First-principles data

According to r²SCAN, Hg2Zn4SeTe5 in P3m1, trigonal has a V/N of 29.8 Å³ per atom.
At the GGA-PBEsol level, BaAuF5 in P-1, triclinic shows a theoretical minimum direct energy gap of 1.723 eV.
At the r²SCAN level, CaCuAsF in P4/nmm, tetragonal (ε_[100] = -0.5%, uniaxial) shows a theoretical bandgap energy of 0.00 eV.
According to HSE, Cs4Se2TeS3 in Cc, monoclinic (P1 ordered phase, 62% dissimilar pairs) has a V/N of 39.3 Å³ per atom.
At the SevenNet-l3i5 (machine-learned potential) level, Zr2PtPdGa2 in P-6m2, hexagonal (remark: without LO-TO splitting) shows a maximum zone-center phonon frequency (no LO-TO splitting) of 208 cm-1.
According to LDA, V5S2 in I4/mmm (remark: doubtful: it includes the strain energy of another functional's geometry) has an E_form of -0.66 eV atom⁻¹.
According to SevenNet-0+D3(BJ) (machine-learned potential), LiScPb2O6 in R3, rhombohedral has an E_form of -1.78 eV atom⁻¹.
At the GGA-PBEsol level, Cd5Zn2Se3Te4 in Imm2, orthorhombic shows a crystallographic density Dx of 7.150 g/cm^3, a ⟨dNN⟩ of 2.801 Å, a lattice parameter a of 4.016 Å, a cell parameter along the b axis of 5.780 Å, a cell length c of 28.82 Å and an average distance from the Cd site to its 6 nearest neighbors of 2.925 Å.
According to r²SCAN, PdAuSn6 in R-3 has a density of states N(E) averaged over approximately EF ± 0.2 eV of 0.405 states/eV per atom.
At the AM05 level, Li2SiO3 (lithium metasilicate) in Cmc2_1, orthorhombic (ε_[010] = +1.2%, uniaxial) shows a theoretical bandgap energy of 5.09 eV.
At the r²SCAN level, Al6N2P3As in P3m1, trigonal (+2% (0001) biaxial strain, out-of-plane dimension fixed) shows a theoretical bandgap energy of 0.00 eV.
According to HSE06+D3, AgH4WNO4 in I-4 has a V/N of 14.0 Å³ per atom.
At the PET-OMAD-S (machine-learned potential) level, Pb4SnS5 in R-3m, rhombohedral (+2.25% [11-20]/[1-100] shear strain) shows a strain-induced change in total energy of 1.184 meV atom⁻¹ and a shearing stress of 0.660 GPa.
According to PET-MAD-S 1.6 (machine-learned potential), BaZnGa2Cd in I-4m2, tetragonal has a K0 of 48 GPa.
At the LDA level, Y3Sc3Al2N8 in R3m, rhombohedral (remark: doubtful: it includes the strain energy of another functional's geometry) shows an E_form of -1.98 eV atom⁻¹.
According to vdW-DF3-opt2, a two-dimensional structure of Sn2SeTe (biaxially strained in plane by -1%) has an electron affinity χ of 3.58 eV.
At the r²SCAN level, HfTiMo2N2 in Pm (+6.75% shear strain between [001] and [010]) shows a density of states N(E) averaged over approximately EF ± 0.2 eV of 0.441 states/eV per atom, a strain-induced change in total energy of 29.18 meV atom⁻¹ and a shearing stress of 10.74 GPa.
According to CHGNet 0.3.0 (machine-learned potential), W (tungsten) in Fm-3m, cubic has a V/N of 16.5 Å³ per atom. Experiment gives W (Im-3m) a volume of 15.85 Å³/atom (298 K, diffraction).
According to HISS+SOC, TaCo2Al5 in I4/mmm, tetragonal has a theoretical bandgap energy of 0.00 eV.
At the PET-OMat-S (machine-learned potential) level, Fe7AlN2 in P4/mmm, tetragonal shows a K0 of 138 GPa.
According to HSE06+D3, beta-oxygen (+1% (0001) biaxial strain) (remark: doubtful: two programs disagree under rVV10) has a V/N of 19.4 Å³ per atom.
According to r²SCAN+SOC, Au2InPd7Sn2 in Cm, monoclinic has a density of states N(E) averaged over approximately EF ± 0.4 eV of 0.405 states/eV per atom.
According to r²SCAN, V2FeNi5 in Cmmm, orthorhombic (remark: doubtful: it includes the strain energy of another functional's geometry) has an E_form of -0.17 eV atom⁻¹.
At the r²SCAN level, Cs2Lu2Bi2S in I4/mmm, tetragonal (ε_[100] = +0.8%, uniaxial) shows a theoretical bandgap energy of 0.00 eV.
At the vdW-DF2 level, Y4In2O in P21/m (-1% biaxial strain in the (001) plane) shows a density of states N(E) averaged over approximately EF ± 0.4 eV of 0.725 states/eV per atom.
According to TASK, CO2-III in Cmce (at 2 GPa) has a conduction-band effective mass of 1.60 m_e.
At the LAK level, PdNiIn4 in P4/mmm, tetragonal shows a density of states N(E) averaged over approximately EF ± 0.2 eV of 0.431 states/eV per atom.
At the mBEEF level, NdPd2Sn2 in I4/mmm, tetragonal shows a net magnetic moment μ of 0.72 μB/atom.
At the HSE level, CoNi4Cu3 in P2/m shows a density of states N(E) averaged over approximately EF ± 0.2 eV of 0.267 states/eV per atom, a near-EF spin polarization of -17.18 % and a max. atomic spin moment ms of 2.213 μ_B.
At the HSE level, ScGeNO2 in I212121 shows a crystallographic density Dx of 5.362 g/cm^3, a ⟨dNN⟩ of 1.953 Å, a lattice parameter a of 5.112 Å, a cell parameter along the b axis of 5.232 Å, a cell length c of 7.577 Å and an average distance from the Ge site to its 6 nearest neighbors of 1.943 Å.
At the r²SCAN level, Mg5Zn in Amm2, orthorhombic shows a V/N of 20.8 Å³ per atom.
According to MACE-MPA-0 (machine-learned potential), MnPd3Zn4 in P4/mmm (remark: without LO-TO splitting) has a maximum zone-center phonon frequency (no LO-TO splitting) of 198 cm-1.